{"compound": "GaInNAs", "space_group": "No. 160", "method": "PBE", "lattice parameter a [Å]": 3.812, "c-axis lattice parameter [Å]": 18.77, "ρ [g/cm3]": 5.767, "mean nearest-neighbor separation [Å]": 2.158, "minimum first-shell distance around As [Å]": 2.413, "maximum first-shell bond length around arsenic [Å]": 2.669}
{"compound": "NiAs-type titanium monosulphide", "system": "+0.5% uniaxial deformation along [0001]", "method": "PBE", "lattice parameter a [Å]": 3.253, "c-axis lattice parameter [Å]": 6.496, "ρ [g/cm3]": 4.459, "mean nearest-neighbor separation [Å]": 2.483, "minimum first-shell distance around Ti [Å]": 2.483, "maximum first-shell bond length around titanium [Å]": 2.483, "measured": "unstrained TiS (NiAs type, P63/mmc): a = 3.28, c = 6.421 Å; unstrained TiS (P63/mmc): density = 4.57 g/cm³ (x-ray)"}
{"compound": "ScAuH2F2", "space_group": "R3m", "system": "at 3 GPa", "method": "PBE+D3(BJ)", "lattice parameter a [Å]": 3.263, "c-axis lattice parameter [Å]": 24.48, "ρ [g/cm3]": 6.223, "mean nearest-neighbor separation [Å]": 1.915, "minimum first-shell distance around F [Å]": 1.831, "maximum first-shell bond length around fluorine [Å]": 2.334}
{"compound": "SnCdCu2O4", "space_group": "No. 164", "system": "P = 2 GPa", "method": "PBE+D3(BJ)", "lattice parameter a [Å]": 3.254, "c-axis lattice parameter [Å]": 10.88, "ρ [g/cm3]": 7.027, "mean nearest-neighbor separation [Å]": 2.123, "minimum first-shell distance around Cu [Å]": 2.047, "maximum first-shell bond length around copper [Å]": 2.047}
{"compound": "LaTaO4", "space_group": "Cmc21", "system": "+1.5% biaxial strain in the (001) plane", "method": "LDA", "lattice parameter a [Å]": 3.981, "b-axis lattice constant [Å]": 14.69, "c-axis lattice parameter [Å]": 5.474, "ρ [g/cm3]": 7.964, "mean nearest-neighbor separation [Å]": 2.015, "minimum first-shell distance around La [Å]": 2.347, "measured": "LaTaO4 (Cmc21): a = 3.931, b = 14.793, c = 5.618 Å (diffraction, on the paper's own axes)"}
{"compound": "HgMgS2", "space_group": "No. 123", "method": "PBE", "lattice parameter a [Å]": 3.836, "c-axis lattice parameter [Å]": 5.441, "ρ [g/cm3]": 5.993, "mean nearest-neighbor separation [Å]": 2.713}
{"compound": "Hf4N3", "space_group": "I4/mmm", "system": "-1.5% uniaxial strain along [001]", "method": "PBEsol", "lattice parameter a [Å]": 4.502, "c-axis lattice parameter [Å]": 8.896, "ρ [g/cm3]": 13.92, "mean nearest-neighbor separation [Å]": 2.189, "minimum first-shell distance around Hf [Å]": 2.143, "maximum first-shell bond length around hafnium [Å]": 2.253}
{"compound": "W3NbSe8", "space_group": "No. 25", "system": "(010) in-plane biaxial strain of -3%", "method": "PBE+D3(BJ)", "lattice parameter a [Å]": 3.218, "b-axis lattice constant [Å]": 12.81, "c-axis lattice parameter [Å]": 5.574, "ρ [g/cm3]": 9.226, "mean nearest-neighbor separation [Å]": 2.527, "minimum first-shell distance around Se [Å]": 2.522}